DFT (PBEsol) gives Hg7S2Se3Te2 (space group R3m) (on the lattice of Cd7S2Se3Te2) (remark: without LO-TO splitting) a maximum zone-center phonon frequency (no LO-TO splitting) of 261 cm^-1.
rVV10 gives IrBr3 (space group C2/m) (remark: without LO-TO splitting) a maximum zone-center phonon frequency (no LO-TO splitting) of 208 cm^-1.
PET-OMat-S (machine-learned potential) predicts that InSnSb (space group F-43m) (on the lattice of AgSnSb) (remark: without LO-TO splitting) has a maximum zone-center phonon frequency (no LO-TO splitting) of 141 cm^-1.
PET-MAD-S 1.6 (machine-learned potential) gives Mo4ZnSiC2 (space group P-6m2) (remark: without LO-TO splitting) a maximum zone-center phonon frequency (no LO-TO splitting) of 573 cm^-1.
PET-OMat-S+D3(BJ) (machine-learned potential) gives AsTeS2 (space group P1) (remark: without LO-TO splitting) a maximum zone-center phonon frequency (no LO-TO splitting) of 348 cm^-1.
r2SCAN meta-GGA gives Mn5Ru (space group Cmmm) (remark: doubtful: it relaxed to a cell whose proportions differ from the given one's by over 8%; without LO-TO splitting) a maximum zone-center phonon frequency (no LO-TO splitting) of 269 cm^-1.
HSE12 predicts that IrRh2Zn (space group Cmmm) (remark: without LO-TO splitting) has a maximum zone-center phonon frequency (no LO-TO splitting) of 247 cm^-1.
DFT-LDA gives RbCaSbI6 (space group P312) (remark: doubtful: it relaxed to a cell whose proportions differ from the given one's by over 8%; without LO-TO splitting) a maximum zone-center phonon frequency (no LO-TO splitting) of 205 cm^-1.
HSE06 hybrid DFT gives BaPtInSn2 (space group Imm2) (remark: without LO-TO splitting) a maximum zone-center phonon frequency (no LO-TO splitting) of 175 cm^-1.
DFT (PBEsol) predicts that ScGaAlN3 (space group Imm2) (remark: without LO-TO splitting) has a maximum zone-center phonon frequency (no LO-TO splitting) of 633 cm^-1.
PET-OMAD-S (machine-learned potential) gives PtAgZn6 (space group P-6m2) (remark: without LO-TO splitting) a maximum zone-center phonon frequency (no LO-TO splitting) of 214 cm^-1.
HSE06 hybrid DFT predicts that V6PtNi (space group Pm-3) (remark: without LO-TO splitting) has a maximum zone-center phonon frequency (no LO-TO splitting) of 295 cm^-1.
DFT (PBEsol) gives GeS2 (space group Fdd2) (+1.6% uniaxial strain along [010], other dimensions held) (remark: without LO-TO splitting) a maximum zone-center phonon frequency (no LO-TO splitting) of 427 cm^-1.
r2SCAN meta-GGA gives ordered GaP0.25As0.5Sb0.25 (space group I-4) (-3% uniaxial strain along [110], other dimensions held) (remark: without LO-TO splitting) a maximum zone-center phonon frequency (no LO-TO splitting) of 357 cm^-1.
DFT (PBEsol) gives ordered In0.25Ga0.25Al0.5Sb (space group P-4m2) (at 3 GPa) (remark: without LO-TO splitting) a maximum zone-center phonon frequency (no LO-TO splitting) of 341 cm^-1.
GFN1-xTB (tight binding) predicts that NaAg4Br5 (space group I4/mmm) (+0.8% biaxial strain in the (001) plane) (remark: without LO-TO splitting) has a maximum zone-center phonon frequency (no LO-TO splitting) of 176 cm^-1.
GFN1-xTB (tight binding) predicts that Al4PAs3 (space group P-4m2) (remark: without LO-TO splitting) has a maximum zone-center phonon frequency (no LO-TO splitting) of 409 cm^-1.
r2SCAN+D3(BJ) gives Li2TeI6 (space group R-3) (remark: without LO-TO splitting) a maximum zone-center phonon frequency (no LO-TO splitting) of 236 cm^-1.
DFT-LDA predicts that Li2H4O2BrI (space group Pmm2) (-0.5% uniaxial strain along [001]) (remark: without LO-TO splitting) has a maximum zone-center phonon frequency (no LO-TO splitting) of 3300 cm^-1.
r2SCAN meta-GGA gives BeHgCd2S4 (space group R3m) (remark: without LO-TO splitting) a maximum zone-center phonon frequency (no LO-TO splitting) of 608 cm^-1.
rVV10 predicts that ordered PtSe1.5Te0.5 (space group P3m1) (-1% uniaxial strain along [1-100]) (remark: without LO-TO splitting) has a maximum zone-center phonon frequency (no LO-TO splitting) of 202 cm^-1.
rev-vdW-DF2 predicts that Sb2S2Se (space group R-3m) (remark: without LO-TO splitting) has a maximum zone-center phonon frequency (no LO-TO splitting) of 270 cm^-1.
DFT (PBEsol) predicts that ordered ZnSn0.5Si0.5As1.5P0.5 (space group P1) (remark: without LO-TO splitting) has a maximum zone-center phonon frequency (no LO-TO splitting) of 431 cm^-1.
DFT-LDA predicts that TlSiS3 (space group P-31m) (remark: without LO-TO splitting) has a maximum zone-center phonon frequency (no LO-TO splitting) of 532 cm^-1.
DFT (PBEsol) gives ordered ZnGeP1.5Sb0.5 (space group C2) (remark: without LO-TO splitting) a maximum zone-center phonon frequency (no LO-TO splitting) of 366 cm^-1.
r2SCAN meta-GGA predicts that CrB-type VB (space group Cmcm) (-1.2% biaxial strain in the (100) plane) (remark: without LO-TO splitting) has a maximum zone-center phonon frequency (no LO-TO splitting) of 822 cm^-1.
DFT (PBEsol) predicts that KGaAsH (space group P3m1) (remark: without LO-TO splitting) has a maximum zone-center phonon frequency (no LO-TO splitting) of 1560 cm^-1.
r2SCAN meta-GGA predicts that Cd3Sn2SeTe4 (space group I4mm) (remark: without LO-TO splitting) has a maximum zone-center phonon frequency (no LO-TO splitting) of 151 cm^-1.
PBEsol+D3 predicts that LiAgSO4 (space group I-4) (remark: without LO-TO splitting) has a maximum zone-center phonon frequency (no LO-TO splitting) of 1049 cm^-1.
DFT-LDA gives cubic BaZrO3 (space group Pm-3m) (remark: without LO-TO splitting) a maximum zone-center phonon frequency (no LO-TO splitting) of 524 cm^-1. As measured, it has a highest zone-centre phonon of 516 cm⁻¹ (cubic perovskite, single crystal, infrared reflectivity with Kramers-Kronig analysis).
r2SCAN meta-GGA gives ordered Ga0.75Al0.25P0.25As0.75 (space group R3m) (remark: without LO-TO splitting) a maximum zone-center phonon frequency (no LO-TO splitting) of 384 cm^-1.
r2SCAN meta-GGA predicts that LaPdAgGa2 (space group I-4m2) (remark: without LO-TO splitting) has a maximum zone-center phonon frequency (no LO-TO splitting) of 200 cm^-1.